Compound, Space group, Theory, V/N [A^3/atom], measured
K2MgGeS4, I-42m, SevenNet-l3i5 (machine-learned potential), 25.1, -
Sr4Al2InPbBi8, Pmm2, DFT-r2SCAN, 30.6, -
BaNiO₂, #63, DFT-r2SCAN, 15.7, volume 15.66 Å³/atom (diffraction)
ScIrPtZn, #216, DFT-r2SCAN, 15.4, -
MoAl₄, #87, DFT-PBEsol, 15.1, -
SrRh₃Zn₂, #191, DFT-r2SCAN, 17.4, -
LaScMn6Rh6P8, P-6m2, DFT-PBEsol, 12.9, -
SrHfPd2, P4/mmm, DFT-r2SCAN, 21.7, -